Compound & Symmetry & Theory & Formation energy [eV per atom] & measured \\
\hline
tetragonal MgZn3Te4 & I-42m & HSE06+D3 & -0.63 & - \\
β-BaZn2As2 & - & r2SCAN & -0.81 & - \\
rhombohedral HfAl8C7 & R-3m & r2SCAN & -0.32 & - \\
ScPd2 & Fddd & r2SCAN & -0.86 & - \\
rhombohedral Sn2Ge4Te7 & R-3m & r²SCAN+rVV10 & -0.11 & - \\
monoclinic MgZn2Se3 & Cc & r²SCANh & -1.09 & - \\
MgAg2Au & I4/mmm & r2SCAN & -0.27 & - \\
monoclinic AuAs2 & C2/c & r2SCAN & -0.04 & - \\
CsTaN2 & I-42d & r2SCAN & -1.13 & - \\
monoclinic Pd2Cu5 & C2/c & r2SCAN & -0.08 & - \\
tetragonal Mo2CuAl5 & P4/mmm & r2SCAN & -0.31 & - \\
spinel cadmium aluminate & - & r2SCAN & -2.71 & formation enthalpy -1917 kJ/mol (298 K, Kubaschewski's thermochemical tables) \\
Ni7Pd5 & C2/m & r2SCAN & 0.06 & - \\
monoclinic Ti8Nb2Os & C2/m & r2SCAN & -0.13 & - \\
monoclinic YIrO4 & P2/c & r2SCAN & -2.04 & - \\
orthorhombic CdZn3O4 & Pmn21 & r2SCAN & -1.51 & - \\
hexagonal HfCuGe & P-62m & r2SCAN & -0.46 & - \\
triclinic TlNi8B15O32 & P1 & r²SCAN+U & -2.10 & - \\
trigonal Zr2TiC3 & P-3m1 & r2SCAN & -0.94 & - \\
monoclinic Tl2Ti4O9 & C2/m & HSE06 & -2.71 & - \\
hexagonal DyCu3Ga2 & P6/mmm & r2SCAN & -0.35 & - \\
langasite-type La3Ga5ZrO14 & - & r2SCAN & -2.88 & - \\
cubic Tl2SnCl6 (thallium hexachlorostannate) & Fm-3m & HSE06+D3 & -1.26 & - \\
orthorhombic Mn3Ir5 & Cmmm & r2SCAN & -0.33 & - \\
trigonal Sn2Sb2Te5 & P-3m1 & r²SCAN+rVV10 & -0.20 & - \\
tetragonal WNi12Ga3 & P4/mmm & r2SCAN & -0.24 & - \\
tetragonal In2GeTe & I-42d & HSE06 & -0.22 & - \\
tetragonal AgHg2GaTe4 & I-42m & HSE06+D3 & -0.25 & - \\
tetragonal Na4UMo4O16 & I41/a & r2SCAN & -2.40 & - \\
orthorhombic CeNi2Al5 & Immm & r2SCAN & -0.62 & - \\
Ag3Hg2In3Te8 & P-4 & r2SCAN & -0.33 & - \\
triclinic Hg8Cd7TaTe8S8 & P1 & r²SCAN+rVV10 & -0.32 & - \\